| compound | symmetry | system | theory | remark | result | experimental value |
|---|---|---|---|---|---|---|
| (11-20) Ga2SbBi surface | R3m, No. 160 | 11.2 Å thick layer | DFT (PBE) | - | electron affinity 4.14 eV | - |
| Co2NiSi6 | I4/mmm | (100) surface, 3.8 Å film | r²SCAN+rVV10 | - | theoretical band gap 0.00 eV | - |
| stishovite (silica) | P42/mnm, No. 136 | - | HSE06@PBE | - | theoretical max. energy gap near EF 7.515 eV; theoretical gap between the highest occupied and lowest unoccupied levels 7.515 eV | optical gap = 8.75 eV (single crystal, 290 K, optical absorption threshold) |
| K2MnF4 | I4/mmm | - | DFT (PBEsol) | - | unit-cell edge length a 4.158 angstrom; cell length c 13.11 angstrom | a = 4.171, c = 13.259 Å (tetragonal) |
| (001) delta-hafnium nitride surface | - | 4.5 Å thick layer | DFT (PBE) | - | surface energy per unit area 1.49 J m⁻² | - |
| MoReS4 | Cm | sheet, 1 layer | optB88-vdW | - | cleavage energy 0.49 J m⁻² | - |
| Ru5Ni | Pmn21 | (100) surface, 6.8 Å film | r²SCAN+rVV10 | - | WF 4.59 eV | - |
| LuTlAsCl | R3m | sheet, 4 layers | SevenNet-0+D3(BJ) (machine-learned potential) | - | cleavage energy 0.30 J m⁻² | - |
| TaW2N3 | P-6m2, No. 187 | neutral W vacancy (VW), 24-atom supercell | DFT (r2SCAN) | - | density of states N(E) averaged over approximately EF ± 0.4 eV 0.222 states/eV per atom | - |
| α-tin selenide | - | 2D sheet, 4L | DFT (LDA) | - | electron affinity 4.01 eV | SnSe (orthorhombic (GeS-type, Pnma)): electron affinity = 4.03 eV ((100) face, photoemission plus optical absorption) |
| cupric oxide (CuO) | P42/mmc, No. 131 | (101) facet, 10.3 Å thick layer | SevenNet-l3i5 (machine-learned potential) | - | surface energy per unit area 0.60 J m⁻² | - |
| (100) epsilon-Ag3Sn surface | Pmmn, No. 59 | 9.6 Å thick layer | DFT (PBEsol) | - | average distance from each atom to its closest neighbor 2.902 angstrom; separation of the film's two opposite outermost atomic planes 7.299 angstrom; shortest interatomic distance 2.884 angstrom | - |
| (001) Ru2Al3 surface | I4/mmm, No. 139 | 14.3 Å thick layer | DFT (PBE) | - | surface energy per unit area 1.29 J m⁻² | - |
| GeSi2N4 | Pm, No. 6 | Sb-on-Ge substitution (SbGe) (site 1 of 2), 1 out of 4 | DFT (LDA) | doubtful: the moment doesn't fit the electron count, so bands are partly filled on this k-mesh | total spin magnetic moment of the cell 0.583 μ_B; maximum site-projected spin moment 0.096 μ_B | - |
| 15R-ZnS | R3m | neutral Zn vacancy (site 5 of 5), 40-atom cell, S-rich | PET-MAD-S 1.6 (machine-learned potential) | - | E_f 2.64 eV | - |
| Al2AsN | Cm, No. 8 | - | DFT (PBEsol) | - | density of states N(E) averaged over approximately EF ± 0.4 eV 0.054 states/eV per atom | - |
| Ca6N2AsP | Pmn21, No. 31 | - | DFT (PBEsol) | - | volume 20.6 A^3/atom | - |
| Al3In5Ga2As4Sb6 | Pm | - | DFT (r2SCAN) | - | density ρ 5.152 g/cc; average distance from each atom to its closest neighbor 2.619 angstrom; unit-cell edge length a 7.556 angstrom; b-axis length 4.376 angstrom; cell length c 17.96 angstrom; lattice parameter β (conventional cell) 98.02 ° | - |
| ZrTiO4 | I41/a | - | DFT (PBEsol) | - | volume 10.6 A^3/atom | - |
| Bi3SbSe2Te4 | Cm, No. 8 | - | DFT (PBEsol) | - | formation enthalpy -0.24 eV per atom | - |
| (100) ordered Ge0.8Si0.2 surface | C2/m, No. 12 | H-terminated 11.6 Å slab | HSE06@PBE | - | theoretical band gap 1.47 eV | bulk Ge0.8Si0.2 (alloy, Fd-3m): band gap = 0.86 eV (single crystal) |
| (0001) Mg2Pt3O8 surface | R-3m, No. 166 | 4.8 Å thick layer | HSE06@PBE | - | VBM depth below vacuum 5.72 eV | - |
| ScBi2AlO6 | R3, No. 146 | neutral O vacancy (VO) (next to 1 Al), 30-atom supercell, elemental reference states | DFT (PBEsol) | - | E_f 4.57 eV | - |
| TiNbSi2 | Cmmm | (010) surface, 6.7 Å film | WC | - | WF 3.63 eV | - |